Computed values

| formula | space group | case | experiment | functional | result |
|---|---|---|---|---|---|
| cobalt tetraphosphide | Immm | - | - | GGA-PBEsol | maximum first-shell Co–neighbour separation r_max 2.317 Å |
| Nb2SiN | P4/mmm | - | - | PET-OMat-S (machine-learned potential) | mean atomic volume 14.2 Å^3/atom |
| cubic BaTiO3 | Pm-3m | +2% biaxial strain in the (001) plane | unstrained BaTiO3 (Pm-3m): volume = 12.87 Å³/atom (diffraction) | LDA | mean atomic volume 12.6 Å^3/atom |
| InCuO | C2/c | - | - | PBE+U | density of states within about 0.4 eV of the Fermi energy 0.160 states/eV per atom |
| ordered CdS0.6Se0.4 | I-4m2 | - | - | GGA-PBEsol | E_form -0.61 eV/atom |
| SrSiP2 | P3m1 | - | - | HSE | computed bandgap energy 0.00 eV |
| ordered Sn0.125Si0.875 | Pm | ε_biax = -0.75% in the (100) plane | - | GGA-PBE | lattice parameter a 6.547 Å; b-axis lattice constant 3.918 Å; c-axis lattice parameter 6.802 Å; mass density 3.001 g cm⁻³; average nearest-neighbour interatomic distance 2.381 Å; minimum first-shell distance around Si 2.315 Å |
| LiICl2 | R-3m | - | - | GGA-PBE | E_form -0.89 eV/atom |
| palladium diarsenide | Pa-3 | - | - | r²SCAN | bulk modulus B0 121 GPa |
| tantalum(V) oxide | Cmmm | ε = +2% along [010], all other strain components zero | - | GGA-PBEsol | strain energy 6.466 meV atom⁻¹; axial stress under uniaxial loading (tensile positive) 7.431 GPa |
| PtNi3Al4 | R3 | - | - | GGA-PBEsol | elastic stiffness constant C44 97.26 GPa |
| Cd5HgTe6 | P3m1 | - | - | r²SCAN | directional harmonic mean hole mass ⟨1/mh*⟩⁻¹ 0.175 m0 |
| B2Al4PAs5 | Cm | - | - | MACE-MPA-0 (machine-learned potential) | mean atomic volume 19.7 Å^3/atom |
| ordered Cd0.5Zn0.5S | R3m | ε_biax = -1.5% in the (10-10) plane | - | PET-OMat-S (machine-learned potential) | strain energy 3.384 meV atom⁻¹; avg. in-plane stress (+ = tension) -1.555 GPa |
| anatase titania | I41/amd | at 8 GPa | TiO2 (anatase, I41/amd) at ambient pressure: smallest direct gap = 3.5 eV | GFN1-xTB (tight binding) | computed minimum direct energy gap 1.700 eV |
| In3AlP2As2 | Pmm2 | - | - | GGA-PBEsol | mean atomic volume 25.3 Å^3/atom |